Computed values

At the HSE level, Ga$_{7}$P$_{6}$Sb [R3m, No. 160] shows a calculated minimum direct band gap of 0.681 eV.
According to LDA, Br$_{2}$La$_{2}$Sn [P$\bar{3}$m1, No. 164] (remark: doubtful: the gap is so narrow that the bands may be crossed or inverted) has a calculated minimum direct band gap of 0.325 eV.
At the r2SCANh level, BiNbO4 [I41/a] shows a calculated minimum direct band gap of 4.280 eV. When BiNbO4 (P-1) is measured, the optical gap is 3.36 eV (at an unstated temperature, by diffuse reflectance, on a polycrystal).
According to HSE, AgPS [Pnma, No. 62] has a calculated minimum direct band gap of 1.034 eV.
According to HSE, Hf2N2Se [P63/mmc] (+1.6% biaxial strain in the (0001) plane) has a calculated minimum direct band gap of 2.675 eV.
At the DSH level, C$_{5}$H$_{3}$BrN$_{2}$O$_{2}$ [P1, No. 1] (at 4 gigapascals) shows a calculated minimum direct band gap of 4.398 eV.
At the HSE level, Mg$_{2}$SSe$_{4}$Zn$_{3}$ [R3m, No. 160] ((10$\bar{1}$0)-plane biaxial strain: +3%) shows a calculated minimum direct band gap of 2.363 eV.
At the HSE level, AgSSeY [P2$_{1}$, No. 4] shows a calculated minimum direct band gap of 1.965 eV.
At the HSE12 level, Al$_{2}$Ru [Fddd, No. 70] ((001)-plane biaxial strain: -2%) shows a calculated minimum direct band gap of 1.990 eV.
At the vdW-DF3-opt2 level, C7H5NS5 [P-1] shows a calculated minimum direct band gap of 1.153 eV.
According to r²SCAN, Ba$_{3}$O$_{8}$Sn$_{2}$Sr [Amm2, No. 38] has a calculated minimum direct band gap of 3.443 eV.
At the HSE06@PBE level, BaHNSr [Cm, No. 8] shows a calculated minimum direct band gap of 2.891 eV.